Calculated properties

We ran PBEsol on tetragonal KLiWO4 (I-4) (remark: doubtful) and found that its hole effective mass mh* harmonically averaged over directions is 5.528 m0.
When monoclinic Bi4Sb2Se9 (Cm) is calculated with r²SCAN+D3(BJ), the mean first-shell distance ⟨R⟩ for the Se site is 2.938 Å.
Experiment gives Cr (Im-3m) a volume of 11.99 Å³/atom (diffraction). We ran MACE-MPA-0 (machine-learned potential) on Cr (Im-3m) and found that its cell volume per atom is 11.8 A^3/atom.
When tetragonal FePt2Cd (P4/mmm) is calculated with r²SCAN, the N(E) within ~0.2 eV of EF is 0.534 states/eV per atom, the Fermi velocity averaged over the Fermi surface is 4.978 10⁵ m/s, the spin polarization near EF is -62.88 % and the maximum spin magnetic moment on a single atom is 3.496 Bohr magnetons.
When triclinic PdSe5SF2 (P1) is calculated with rev-vdW-DF2 (remark: doubtful), the hole effective mass mh* harmonically averaged over directions is 0.761 m0.
When Gd2InO2 (I4/mmm) is calculated with HSE06, the maximum spin magnetic moment on a single atom is 6.881 Bohr magnetons.
We ran GW (G₀W₀@r²SCAN) on Zn3P2O8 (P-1) (-2.25% uniaxial strain along [010], other dimensions held) (remark: doubtful: the pseudopotential, basis or grid may have caused an error) and found that its calculated band gap Eg is 6.16 eV.
We ran MACE-MPA-0 (machine-learned potential) on trigonal BaIrPtS6 (P312) and found that its cell volume per atom is 25.7 A^3/atom.
We ran SevenNet-0 (machine-learned potential) on tetragonal Y2ZnSi (P4/mmm) (remark: without LO-TO splitting) and found that its top zone-centre optical mode is 192 cm⁻¹.
We ran HSE06 on orthorhombic CdAl2O4 (Imma) ((001) biaxial strain, ε = +3%) and found that its CBM effective mass is 0.31 m0.
We ran vdW-DF3-opt1 on tetragonal Sr2Rh2GeSi (P4mm) ((001) biaxial strain, ε = -1%) and found that its cell volume per atom is 23.2 A^3/atom.
In the lab, InS (Pnnm) shows a volume of 23.29 Å³/atom (diffraction). When orthorhombic InS (Pnnm) is calculated with r²SCAN, the cell volume per atom is 24.8 A^3/atom.
When hexagonal CsZnP (P-6m2) (uniaxially strained by -2.4% along [1-100], zero transverse strain) is calculated with HSE06, the CBM effective mass is 0.23 m0.
When orthorhombic YAsTe (Pnma) ([001]–[100] shear strain: +3%) is calculated with PBEsol, the refractive index at 589 nm is 2.892, the refractive index at 193 nm is 1.321 and the extinction coefficient at 193 nm is 2.280.
We ran PET-MAD-S 1.6 (machine-learned potential) on orthorhombic SrMgZnSb2 (Cmc21) and found that its E_f is -0.73 eV/atom.
We ran GLLB-SC on CsGeTaS5 (P-1) and found that its calculated lowest direct band-gap energy E_dir is 2.020 eV.